We ran DFT-PBEsol on the (110) surface of ScTaRu2 (space group Fm-3m) (8.9 Å film) (remark: doubtful) and found that its total density of states (TDOS) at E_F is 0.479 states/eV per atom.
We ran RPBE on tetragonal WTeMo2O12 (space group I4mm, tetragonal) (remark: doubtful: it includes the strain energy of another functional's geometry) and found that its mixing enthalpy with respect to P4mm WMoO6 and P4mm TeMoO6 is 7.669 meV atom⁻¹.
When the (11-20) surface of trigonal In3NPSb (space group P3m1, trigonal) (8.1 Å thick film) is calculated with DFT-r2SCAN (remark: doubtful: it includes the strain energy of another functional's geometry), the surface formation energy is 0.3 J m-2.
When the (11-20) surface of 2H-SiC (6.2 Å thick hydrogen-passivated film) is calculated with DFT-r2SCAN, the z_max − z_min of the non-H nuclei in the slab is 4.578 angstrom and the closest contact distance among atoms other than hydrogen is 1.865 angstrom.
When a neutral V_Pb center in rhombohedral PbCdTe2 (space group R-3m, rhombohedral) (cell size N_atoms = 28) is calculated with DFT-r2SCAN (remark: doubtful), the electronic density of states near the Fermi level (within about 0.4 eV) is 0.293 states/eV per atom.
When Fe6CoPtPd2Ni2 (space group Cm) is calculated with EAM (force field), the atomic volume is 12 Å³/atom.
We ran DFT-PBE on the (11-20) surface of MgScAlO4 (space group R3m) (8.1 Å film) (remark: doubtful: it includes the strain energy of another functional's geometry) and found that its surface formation energy is 1.2 J m-2.
When trigonal ZrSeTe (space group P3m1, trigonal) is calculated with PBE+D3(BJ), the formation energy from the elements is -1.1 eV per atom.
We ran DFT-PBEsol on orthorhombic Pd3PAs (space group Pmm2, orthorhombic) and found that its electronic density of states near the Fermi level (within about 0.4 eV) is 0.651 states/eV per atom.
When a (100) film of VO2 (about 9 Å thick, with S for the outermost O) is calculated with DFT-PBE, the average nearest-neighbour interatomic distance is 1.916 angstrom, the distance between the outermost atomic planes is 9.929 angstrom and the first-neighbor distance from a substitutional site to the film's host atoms is 2.263 angstrom.
When the (100) surface of SrCu2Sb2 (space group P4/nmm) (6.8 Å film) is calculated with DFT-r2SCAN, the electron work function is 4.2 eV.
When the (010) surface of orthorhombic YPb2VO6 (space group Amm2, orthorhombic) (12.4 Å thick film) is calculated with vdW-DF, the electron affinity χ is 4.0 eV.
When the (100) surface of orthorhombic IrSbS (space group Pmn2_1, orthorhombic) (3.8 Å thick film) is calculated with DFT (LDA), the valence band maximum below the vacuum level is 5.0 eV.
We ran PET-OMat-S (machine-learned potential) on the (11-20) surface of rhombohedral In2GaAl2Sb5 (space group R3m, rhombohedral) (9.0 Å thick film) and found that its surface formation energy is 0.4 J m-2.
When TaMoAs2I2 (space group Cm) is calculated with PBE+D3(BJ), the average spacing between adjacent layers is 6.351 angstrom.
When Si2CGe (space group Pmn21) is calculated with PET-OMAD-S (machine-learned potential), the atomic volume is 15 Å³/atom.
When HfO2 (P21/c) is measured, the formation enthalpy is -1140 kJ/mol (monoclinic, 298 K). We ran DFT-r2SCAN on monoclinic HfO2 (space group P2_1/c, monoclinic) and found that its formation energy from the elements is -3.8 eV per atom.
We ran PET-MAD-S 1.6+D3(BJ) (machine-learned potential) on rhombohedral WSSe (space group R3m, rhombohedral) and found that its formation energy from the elements is -0.8 eV per atom.
We ran DFT-r2SCAN on Sn2GeSi (space group R3m) and found that its electronic density of states near the Fermi level (within about 0.4 eV) is 0.163 states/eV per atom.
When Zr3O (P6322) is measured, a = 5.617, c = 5.185 Å (powder, doped, neutron diffraction). When hexagonal Zr3O (space group P6_322, hexagonal) is calculated with DFT-PBE, the cell length a is 5.652 angstrom and the cell parameter along the c axis is 5.218 angstrom.
We ran DFT-PBE on the (110) surface of orthorhombic SnSiO4 (space group C222_1, orthorhombic) (10.5 Å thick film) and found that its surface formation energy is 0.5 J m-2.
We ran PET-OMAD-S (machine-learned potential) on the (10-10) surface of wurtzite GaSb (space group P6_3mc, hexagonal) (11.2 Å thick film) and found that its surface formation energy is 0.5 J m-2.
We ran DFT-PBE on trigonal Cd3Zn3S4Se2 (space group P3m1, trigonal) and found that its theoretical electronic band gap is 1.1 eV.
When the (100) surface of tetragonal YCuAs2 (space group P4/nmm, tetragonal) (5.8 Å thick film) is calculated with DFT-r2SCAN (remark: doubtful), the electronic density of states near the Fermi level (within about 0.2 eV) is 0.382 states/eV per atom.
When 1T-TiSe2 (space group P-3m1, trigonal) is calculated with PBE+D3(BJ), the formation energy from the elements is -1.1 eV per atom.
When an As_S center in Janus SnSSe (on 1 of 9 sublattice sites) is calculated with r2SCAN+D3(BJ), the substitution energy is 1.9 eV.
When Re substituting for Mo (site 1 of 2) in Sn2Mo2S7Se (space group P3m1) (25% Re) is calculated with PBE+D3(BJ), the electronic density of states near the Fermi level (within about 0.4 eV) is 0.248 states/eV per atom.
We ran DFT-PBE on the (11-20) surface of rhombohedral AuCrS2 (space group R-3m, rhombohedral) (3.6 Å thick film) and found that its surface formation energy is 0.5 J m-2.
In experiments on bulk SiO2 (P42/mnm), the optical gap is 8.75 eV (single crystal, 290 K, optical absorption threshold). When the (100) surface of stishovite (SiO2) (space group P4_2/mnm, tetragonal) (12.6 Å thick film) is calculated with HSE06@PBE, the theoretical lowest direct bandgap is 6.679 eV.
Experiment gives Na2IrO3 (C2/m) a band gap of 0.34 eV (monoclinic layered honeycomb, single crystal, 130 K, angle-integrated photoemission with in-situ potassium deposition). When honeycomb Na2IrO3 is calculated with DFT-PBEsol, the theoretical electronic band gap is 0.0 eV.
When the (100) surface of tetragonal ZrCuSiAs (space group P4/nmm, tetragonal) (9.1 Å thick film) is calculated with DFT-r2SCAN (remark: doubtful: it includes the strain energy of another functional's geometry), the surface formation energy is 1.7 J m-2.
We ran DFT-PBE on tetragonal KFe2As2 (space group I4/mmm, tetragonal) and found that its electronic density of states near the Fermi level (within about 0.2 eV) is 0.831 states/eV per atom, its spin polarisation near the Fermi level is -65.48 % and its maximum atom-resolved spin moment is 0.910 Bohr magnetons.